Calculated properties

Ti2VSb (Ama2)
functional: DFT-r2SCAN
states at the Fermi level: 1.02 per eV per atom

TbPtGa (Pnma)
functional: DFT-r2SCAN
electrons per atom (filled shells, Tb 5d): 2.1
band centre from the Fermi level (filled shells, Tb 5d): -2.85 eV
electrons per atom (filled shells, Pt 5d): 8.9
band centre from the Fermi level (filled shells, Pt 5d): -3.68 eV
electrons per atom (filled shells, Ga 4s): 1.2
band centre from the Fermi level (filled shells, Ga 4s): -6.80 eV

Nb-Rh compound Nb₇Rh (R-3m, rhombohedral)
functional: DFT-r2SCAN
remark: metallic, and in good metals electrons carry most of the heat
bulk over shear modulus: 2.97
longitudinal sound speed: 5.53 km/s
transverse sound speed: 2.67 km/s
mean sound speed: 3.00 km/s
Debye temperature: 345 K
minimum lattice thermal conductivity: 0.90 W/(m K)

RbPuV₂O₈ (rubidium plutonium vanadium oxide) (C2/m, monoclinic)
functional: r2SCAN+U
magnetisation: 0.16 T

PZT 50/50 (P4mm, tetragonal)
functional: r2SCAN shifted to the HSE06 gap
refractive index at long wavelengths: 2.33
electronic permittivity: 5.44
refractive index at 589 nm: 2.41
birefringence at long wavelengths: 0.006
birefringence at 589 nm: 0.002
Abbe number: 23
expt.: PbZr0.5Ti0.5O3 (alloy, P4mm): refractive index = 2.54 (film, ellipsometry at 633 nm); PbZr0.5Ti0.5O3 (perovskite, P4mm): electronic permittivity = 5.64 (film, spectroscopic ellipsometry)

La₂MgIrO₆ (lanthanum magnesium iridium oxide) (P2₁/c, monoclinic)
functional: DFT-r2SCAN
electron density of states mass: 3.9 m_e
effective density of conduction states at 300 K: 2e+20 per cm³
distance to the next conduction band of its spin: 0.00 eV
distance to the conduction bottom of the other spin: 2.67 eV
hole mass: 3.8 m_e
hole density of states mass: 3.6 m_e

CsSrVI₆ (cesium strontium vanadium iodide) (C2, monoclinic)
functional: r2SCAN+U+rVV10
site moments (V): 2.01 μB

KMnICl₂ (P2₁/m, monoclinic)
functional: r2SCAN+U+rVV10
mean field temperature: 51 K
Curie Weiss temperature: -55 K
magnon bandwidth: 5.5 meV
fastest magnon speed: 4.2 km/s

Sc₃MoO₇ (scandium molybdenum oxide) (C222₁, orthorhombic)
functional: r2SCAN+U
effective density of valence states at 300 K: 3.4e+19 per cm³
distance to the next valence band of its spin: 0.24 eV
distance to the valence top of the other spin: 1.06 eV

C₂₈H₂₀Cl₆N₄ (P-1, triclinic)
functional: r2SCAN+rVV10
electron mass (at 2° from a): 0.59 m_e
electron mass (at 22° from [1−1−1]): 20 m_e
electron mass (at 9° from [01−1]): 46 m_e

Sc-Mg-In compound ScMg₄In₅ (P4/mmm, tetragonal)
functional: DFT-r2SCAN
shear modulus: 19.8 GPa
Young's modulus: 52.6 GPa
Poisson ratio: 0.33
density: 5.27 g/cm³
hydrostatic bulk modulus: 51.9 GPa
universal anisotropy index: 0.28

LaPdGa₂Ge (lanthanum palladium gallium germanide) (Imm2, orthorhombic)
functional: DFT-r2SCAN
field gradient Vzz (La): 1.85 ×10²¹ V/m²
field gradient's asymmetry (La): 0.68
quadrupole coupling size (La): 9.24 MHz
highest NQR line (La): 1.88 MHz
field gradient Vzz (Pd): -5.07 ×10²¹ V/m²
field gradient's asymmetry (Pd): 0.37